Crystal; Space group; Theory; Result; experiment
CsNbP2O8; No. 12; r2SCAN meta-GGA; "mean Bader charge (Cs) 0.93 e; mean Bader charge (Nb) 3.02 e; mean Bader charge (P) 3.89 e; mean Bader charge (O) -1.47 e"; -
AlLi2F6; No. 136; r2SCAN meta-GGA; "nearest neighbours (Al–F) 1.80 Å; nearest neighbours (Li–F) 1.97 Å"; -
VBaSi2O7; No. 63; r2SCAN+U shifted to the HSE06 gap; "refractive index at long wavelengths 1.73; electronic permittivity 2.99; refractive index at 589 nm 1.75; birefringence at long wavelengths 0.118; birefringence at 589 nm 0.125; Abbe number 56"; VBaSi2O7 (suzukiite): refractive index = 1.739 (at 589 nm, single value)
GaCuNiCo; No. 216; r2SCAN meta-GGA; "shear modulus 62.3 GPa; Young's modulus 166 GPa; Poisson ratio 0.33; density 9.01 g/cm³; hydrostatic bulk modulus 167 GPa; universal anisotropy index 5.7"; -
spinel Rh2CuSe4; -; HSE06 hybrid DFT; computed band gap 0.0 eV; band gap = 0 eV (a metal, no gap)
Rb3PrTb2Te6; C2/m; r2SCAN+rVV10 shifted to the HSE06 gap; "refractive index at 589 nm (perpendicular to the ab plane) 2.58; refractive index at 589 nm (along b) 2.88; refractive index at 589 nm (along a) 2.88"; -
SnF4; I41/a; r2SCAN meta-GGA; "computed least direct gap 4.39 eV; computed band gap with spin-orbit coupling 4.38 eV"; -
Ga16Ni3Sc4; No. 123; r2SCAN meta-GGA; "interband ε2 (3 eV) 19; interband ε2 (5 eV) 8.9"; -
Fe4ZnCu3O12; No. 204; r2SCAN+U; "quadrupole coupling size (Zn) 3.57 MHz; highest NQR line (Zn) 1.07 MHz; field gradient Vzz (Fe) -3.01 ×10²¹ V/m²; field gradient's asymmetry (Fe) 0.61; field gradient Vzz (O) -9.88 ×10²¹ V/m²; field gradient's asymmetry (O) 0.36"; -
Bi3Te2Se2; No. 12; r2SCAN+rVV10; "unscreened plasma energy of free electrons 2.77 eV; least unscreened plasma energy over polarisations 1.56 eV; lowest plasmon 15.47 eV; sunlight absorbed by an opaque piece 51 %; daylight through a 10 nm film 15 %; width of hyperbolic range 0.02 eV"; -
Mo2O13P3; No. 15; r2SCAN+U; electron mass (at 11° from the normal to the bc plane) 1.4 m_e; -
Zr6MnCu; I4/mmm; r2SCAN meta-GGA; "states at the Fermi level per eV per atom of its element (Zr 4d) 0.77; states at the Fermi level per eV per atom of its element (Mn 3d) 0.67; states at the Fermi level per eV per atom of its element (Cu 3d) 0.11"; -